formula  space group  method  result  observed
SrEuBi4  Amm2  r²SCAN+rVV10  absolute value of the spin moment μS at the Eu site (SOC included) 6.84 μB  -
Cl1 F2 Pd1  P1  DFT (r2SCAN)  average volume of palladium atoms by Bader partitioning 12.9 Å³; average volume of chlorine atoms by Bader partitioning 22.6 Å³; average volume of fluorine atoms by Bader partitioning 13.5 Å³  -
CaNiRhAs2  P4/nmm  DFT (r2SCAN)  width of the hyperbolic frequency range 0.00 eV; avg. Im ε_inter for λ from 800 to 2500 nm 32  -
NH4HCO2  Pc  r²SCAN+rVV10  Bader partial charge averaged over C sites 1.70 e; Bader partial charge averaged over H sites 0.42 e; Bader partial charge averaged over O sites -1.28 e; Bader partial charge averaged over N sites -1.23 e  -
Mo8 Ta1  I4/mmm  DFT (r2SCAN)  DOS at the Fermi level (SOC included) 0.44 per eV per atom  -
Cu3 Pt2  C2/m  DFT (r2SCAN)  bulk elastic modulus 203 GPa  -
B1 Nb1 Ni2 O6  Pnma  r²SCAN+U  c-axis electron effective mass 4.7 mₑ; me* along b 12 mₑ  -
In4 Ru1 Sc5  P4/mmm  DFT (r2SCAN)  real part of the dielectric function at 633 nm 3.9; Im(ε) at 633 nm 19  -
Cs1 I6 Rb2 Sc1  R3  r²SCAN+rVV10  average volume of cesium atoms by Bader partitioning 39.8 Å³; average volume of rubidium atoms by Bader partitioning 31.0 Å³; average volume of scandium atoms by Bader partitioning 11.5 Å³; average volume of iodine atoms by Bader partitioning 56.7 Å³  -
Al3 Cr1 Si2 Y3  P-62m  DFT (r2SCAN)  electric field gradient (EFG) Vzz at yttrium nuclei -2.75 ×10²¹ V/m²; EFG asymmetry (Y) 0.86; electric field gradient (EFG) Vzz at chromium nuclei -2.19 ×10²¹ V/m²; EFG asymmetry (Cr) 0.24; Cr NQCC (absolute value) 7.96 MHz; highest NQR transition frequency for Cr 4.02 MHz  -
La5 O15 Ti4  P2_1/c  r²SCAN+U  volume 12 Å3/atom  La5 O15 Ti4 (P-3c1): volume 12.33 Å³/atom (293 K, diffraction)
Co1 Rh1 Sn1 Zr1  F-43m  DFT (r2SCAN)  calculated band gap Eg of the nonmetallic spin channel 0.69 eV  -